According to PBEsol, Au on the Pd site (Au_Pd) in SrPdSb (P63/mmc) (on 1 of 12 sublattice sites) has a DOS near EF (about ±0.4 eV) of 0.559 states/eV per atom. According to r²SCAN, the Ruddlesden–Popper NaPrTiO4(100) surface (7.4 Å thin film) has a net magnetization of 0.29 μ_B/atom. According to OFR2, FeCo3Sn4 (Im-3m) has a DOS near EF (about ±0.4 eV) of 0.441 states/eV per atom, a degree of spin polarisation around EF of -10.33 % and a maximum spin magnetic moment on a single atom of 1.515 μB. According to HISS, HfPt3S8 (C2/m) has a theoretical band gap of 2.09 eV. According to r²SCAN, a neutral O-site vacancy (V_O) (next to 1 In and 1 Ti) in Ba3Ti2InO9 (P-3m1) (relative to the pure elements, supercell of 30 atoms) has a formation energy of 0.16 eV. At the PET-OMat-S (machine-learned potential) level, Pb on the Si site (Pb_Si) in Ti5Si2Bi (Fmmm) (on 1 of 8 sublattice sites) shows a substitution energy of 2.58 eV. According to sX-LDA, alpha-lithium magnesium nitride (F-43m) has a theoretical band gap of 3.16 eV. When LiMgN (alloy, Fm-3m) is measured, the band gap is 3.3 eV. According to PBEsol, a neutral Al-on-Fe antisite in FeGaAl (I4mm) (27-atom cell) has a maximum spin magnetic moment on a single atom of 0.294 μB. At the r²SCAN level, PdAuNiSn2 (P3m1) shows a cell length a of 4.384 Å, a lattice constant c of 10.94 Å, a density of 10.94 g/cm³, a mean nearest-neighbor separation of 2.643 Å and a shortest interatomic contact of 2.544 Å. According to PBEsol, Sc6SeS5 (C2/m) has a ΔEf of -1.96 eV atom⁻¹. According to RPA@PBEsol, MnFeRhSi (F-43m) (remark: doubtful: it includes the strain energy of another functional's geometry) has an energy relative to the composition-weighted average of MnFe2Si and MnRh2Si in their Fm-3m forms of 32.03 meV/atom. According to PBEsol, the Ti5Ga3(101) surface (I4/mcm) (11.1 Å thin film) has a specific surface energy of 2.03 J/m^2. At the HSE06 level, K2HfH6 (P-62m) (remark: doubtful: it includes the strain energy of another functional's geometry) shows a ΔEf of -0.39 eV atom⁻¹. According to PBEsol, a 2D sheet of LiO2Cl has an ionization potential (IP) of 5.19 eV. At the r2SCAN+D3(BJ) level, a sheet of Hf2TaSSe5 (Cm) (1 layer) shows a mean nearest-neighbor separation of 2.585 Å, a thickness t measured between outermost atomic centres of 3.228 Å, a cell length a of 3.638 Å and a cell length b of 18.96 Å. According to GAM, Hf2Zr2P3O (Cmmm) has a DOS near EF (about ±0.4 eV) of 0.531 states/eV per atom.